Simulation summary

Neutral H_i in NaCl-type cadmium(II) selenide (32-atom simulation cell, Cd-rich chemical potentials) was studied in PBE, where its E_form equals 0.61 eV.
Within GLLB-SC, a free-standing 2D crystal of Mo2TeSSe2 is found to have a directional harmonic mean hole mass ⟨1/m_h*⟩⁻¹ of 0.616 m_e.
Within PBEsol, the (11-20) face of bismuth gallium oxide (BiGaO3) (R3c) (film thickness 8.3 Å) is found to have an average nearest-neighbor distance ⟨d_NN⟩ of 1.933 Å, a vertical distance between the film's topmost and bottommost nuclei of 7.829 Å and a shortest interatomic contact of 1.801 Å.
HfTiSe2Te2 (P2/m) was studied in PBE+D3(BJ) (remark: doubtful: the k-mesh, or the interpolation on it, may be too coarse), where its density of states within about 0.2 eV of the Fermi energy equals 0.328 states/eV per atom.
Within PBEsol, neutral Te_Se in Zn3SSeTe (P3m1) (24-site supercell) is found to have an average outward displacement of the defect's nearest neighbors of 0.118 Å and a maximum displacement of a host atom from its unrelaxed position of 0.187 Å.
The (100) surface of Sc2InN3 (C2/m) (20.4 Å film) was studied in PBE, where its calculated direct band gap equals 0.928 eV.
Experiment gives Fe (phase not stated) a mean surface energy of 2.1 J/m² (generally measured just below melting point). The (001) surface of Fe (Fm-3m) (5.1 Å film) was studied in MEAM (force field), where its specific surface energy equals 2.36 J/m2.
Within SevenNet-l3i5 (machine-learned potential), the (110) surface of RuNi (P4/mmm) (7.3 Å film) is found to have a specific surface energy of 2.29 J/m2.
When LaSO (Cmce) is measured, the optical gap is 2.56 eV (the onset of absorption within the sulphur pairs, at an unstated temperature, by diffuse reflectance, on a powder). LaSO (Cmce) was studied in HSE06+D3(BJ), where its calculated band gap equals 2.55 eV.
Zr_Sc (site 1 of 2) in scandium aluminum indium nitride (Sc4AlInN6) (C2/m) (1 of 8 replaced) was studied in PBE, where its calculated largest energy gap near the Fermi level equals 0.829 eV and its calculated occupied-unoccupied gap equals 0.000 eV.
Within PBE, the (110) face of iridium tungsten oxide (IrWO5) (Amm2) (film thickness 5.5 Å) is found to have a calculated band gap of 0.00 eV.
Within PBEsol, the (001) face of molybdenum iron boride (MoFe2B4) (Immm) (film thickness 18.8 Å) is found to have a specific surface energy of 2.73 J/m2.
A (100)-oriented film of lanthanum scandium telluride (LaScTe) (ca. 9 Å thick, in the ordered crystal's own setting, outermost Sc sites occupied by Nb) was studied in r2SCAN, where its workfunction equals 3.00 eV.
Al8AsP3Sb4 (R3m) was studied in PBE (remark: doubtful: it includes the strain energy of another functional's geometry), where its excess enthalpy over a mechanical mixture of R3m Al2AsSb and R3m Al2PSb equals 1.157 meV per atom.
The (10-10) face of MoN (molybdenum mononitride) (P6_3/mmc) (film thickness 12.3 Å) was studied in r2SCAN (remark: doubtful: it includes the strain energy of another functional's geometry), where its specific surface energy equals 2.23 J/m2.
Within PET-OMat-S (machine-learned potential), Bi substituting for Ca in CsCaCl3 (Cmmm) (under -1.5% of biaxial strain in the (110) plane (on the ordered crystal's own axes), 1 in 6) is found to have a ΔE_sub of 5.93 eV.
A sheet of TiSnS4 (C2/m) (2 layers) was studied in PBE+D3(BJ), where its average nearest-neighbor distance ⟨d_NN⟩ equals 2.463 Å, its thickness between the outermost atoms equals 8.625 Å and its mean interlayer spacing ⟨d⟩ equals 5.688 Å.
Within PBEsol, MgZn3S2Se2 (P3m1) is found to have an a-axis length of 3.926 Å and a unit-cell parameter c of 12.97 Å.
The (110) face of Hf2CN (P4/mmm) (film thickness 9.1 Å) was studied in PBE, where its workfunction equals 3.05 eV.
Within r2SCAN, Mg4AsBrCl4 (Amm2) is found to have a formation energy from the elements of -1.63 eV per atom.
MnP-type platinum monosilicide was studied in PW91, where its density of states within about 0.2 eV of the Fermi energy equals 0.232 states/eV per atom.
The (101) surface of Th2Al (I4/mcm) (11.2 Å film) was studied in r2SCAN, where its density of states within about 0.2 eV of the Fermi energy equals 1.187 states/eV per atom.
Within PBE, Hf substituting for Ti (14-fold site) in Ti (Cmmm) (under +3% of biaxial strain in the (10-10) plane, 8.33% Hf) is found to have an a-axis length of 4.717 Å, a lattice constant b of 7.888 Å, a unit-cell parameter c of 2.916 Å, a mean distance between the dopant and its 14 nearest neighbours of 3.042 Å and a ΔV/V (per-atom volumes) of 1.416 %.
SiGe2N4 (I-42d) was studied in PBEsol, where its volume per atom equals 10.7 Å3/atom.